First-principles data

When hexagonal Hf4CdC2As in P-6m2 is calculated with DFT (PBEsol), the energy of formation is -0.82 eV per atom. When orthorhombic C2H6O2S in Cmcm is calculated with HSE06+D3, the computed band gap is 8.07 eV. Measurements on unstrained WO3 (P21/c) find a volume of 13.24 Å³/atom (diffraction). When tetragonal tungsten(VI) oxide in P-42_1m (-1.6% [001] uniaxial strain) is calculated with DFT (r2SCAN), the volume is 14.0 Å³ per atom. We ran DFT (PBEsol) on tetragonal Pb5GeSe3S3 in P4/mmm (remark: doubtful: the gap is so narrow that the bands may be crossed or inverted) and found that its computed smallest direct gap is 0.053 eV. We ran rSCAN on C8H6N2O2S4 in P-1 and found that its computed band gap is 1.39 eV. When hexagonal Hf4C2AsSe in P-6m2 (biaxial ε∥ = -1.5%, (0001) plane) is calculated with TPSS, the computed band gap is 0.00 eV. When Co3Pt in P-6m2 is calculated with WC, the density of states within about 0.2 eV of the Fermi level is 0.918 states/eV per atom, the mean Fermi velocity is 3.354 10⁵ m/s, the spin polarisation near the Fermi level is -63.42 % and the largest spin moment on one atom is 1.735 μB. We ran hybrid DFT (HSE06) on rhombohedral TiNb3S6Se2 in R-3m and found that its density of states within about 0.4 eV of the Fermi level is 0.360 states/eV per atom. When Ga6Al2Se5S3 in P3m1 is calculated with HSE06+D3, the computed smallest direct gap is 2.402 eV and the hole mass (harmonic mean over directions) is 0.654 m_e. We ran PET-MAD-S 1.6 (machine-learned potential) on trigonal Ge2SnS2Te in P3m1 and found that its lowest optical phonon at the zone centre (negative if imaginary) is 45.03 cm⁻¹. We ran PET-OMAD-S (machine-learned potential) on tetragonal KMg4PAs2 in P4/mmm (at 3 GPa) and found that its volume is 22.0 Å³ per atom. We ran r2SCAN-L on tetragonal NaBrF in I4/mmm (cell parameters taken from NaClF) and found that its hole mass (harmonic mean over directions) is 1.012 m_e. We ran DFT (r2SCAN) on AgCu2AsTe3S in Cm and found that its density is 5.865 g/cm³, its mean distance to the nearest neighbour is 2.419 Å, its lattice constant a is 8.504 Å, its lattice constant b is 8.495 Å, its lattice constant c is 7.019 Å and its β of the conventional cell is 126.0 °. We ran rev-vdW-DF2 on Sr4Se3 in R-3m and found that its elastic Debye temperature is 221.7 K. When tetragonal PuGa in I4/mmm is calculated with DFT (LDA) (remark: doubtful: it relaxed to a cell whose proportions differ from the given one's by over 8%), the density of states within about 0.2 eV of the Fermi level is 1.899 states/eV per atom, the spin polarisation near the Fermi level is 57.70 % and the largest spin moment on one atom is 4.576 μB. We ran hybrid DFT (HSE06) on monoclinic Li2PbSnS2Se2 in P2 (biaxial ε∥ = -1.5%, (001) plane) and found that its lattice constant a is 6.710 Å, its lattice constant b is 6.768 Å, its lattice constant c is 8.373 Å, its density is 4.907 g/cm³, its mean distance to the nearest neighbour is 2.519 Å and its shortest distance from S to its first shell of neighbours is 2.391 Å. When a sheet of CuCl2 (+1.2% uniaxial strain in its plane, at right angles to a shortest lattice vector) is calculated with HSE03, the net moment is 0.33 μB per atom. We ran SevenNet-l3i5 (machine-learned potential) on tetragonal ZrPd2Cu in I4/mmm and found that its energy of formation is -0.60 eV per atom. We ran DFT (PBEsol) on trigonal Mg2Zn2SeTe3 in P3m1 and found that its volume is 28.8 Å³ per atom. When trigonal Fe2In3 in P-3m1 is calculated with hybrid DFT (HSE06) (remark: doubtful: it includes the strain energy of another functional's geometry), the energy of formation is 0.16 eV per atom. When rhombohedral SnGe12Si in R3m (at 4 GPa) is calculated with PET-OMAD-S (machine-learned potential), the volume is 22.1 Å³ per atom. When tetragonal Ta2CrRu in P4/mmm is calculated with OFR2, the volume is 14.9 Å³ per atom. When orthorhombic CoPd2 in Immm (moments aligned ↑↑↓↓) is calculated with DFT (LDA), the net moment is 0.00 μB per atom. Experiment gives unstrained UAl3 (Pm-3m) a band gap of 0 eV (a metal, no gap). When cubic uranium trialuminide in Pm-3m (+0.75% [001] uniaxial strain) is calculated with hybrid DFT (HSE06) (remark: not the ground state), the computed band gap is 0.00 eV. Experimentally, InP (F-43m) has a formation enthalpy of -0.46 eV/atom (298 K). We ran DFT (PBEsol) on rock-salt indium phosphide and found that its energy of formation is -0.04 eV per atom. We ran r2SCAN-L on CoSn in Pm-3m and found that its volume is 15.6 Å³ per atom. We ran rev-vdW-DF2 on hexagonal niobium dioxide in P6_3/mmc and found that its density of states within about 0.4 eV of the Fermi level is 0.668 states/eV per atom. We ran hybrid DFT (HSE06) on trigonal K3BiAs6Se12 in P-3 (+2% [1-100] uniaxial strain, lateral dimensions fixed) and found that its computed smallest direct gap is 2.112 eV. When tetragonal LiCd2GaS4 in I-42m is calculated with DFT (r2SCAN), the energy of formation is -1.00 eV per atom. As measured, unstrained PtSn4 (orthorhombic PtSn4 type, Ccce) has a band gap of 0 eV (metallic, no gap). We ran HSE12 on orthorhombic PtSn4 in Ccce (-0.5% [100] uniaxial strain) and found that its computed band gap is 0.00 eV. When W2S in C2/m is calculated with DFT (r2SCAN), the density of states within about 0.4 eV of the Fermi level is 0.493 states/eV per atom. Experimentally, Nb3B4 (Immm) has a = 3.137, b = 3.305, c = 14.82 Å (diffraction, on the paper's own axes). Experimentally, unstrained Nb3B4 (Immm) has a density of 7.32 g/cm³ (X-ray). We ran DFT (r2SCAN) on orthorhombic Nb3B4 in Immm (biaxial ε∥ = +2.4%, (010) plane) and found that its lattice constant a is 3.220 Å, its lattice constant b is 3.253 Å, its lattice constant c is 14.43 Å, its density is 7.075 g/cm³, its mean distance to the nearest neighbour is 2.099 Å and its shortest distance from Nb to its first shell of neighbours is 2.383 Å.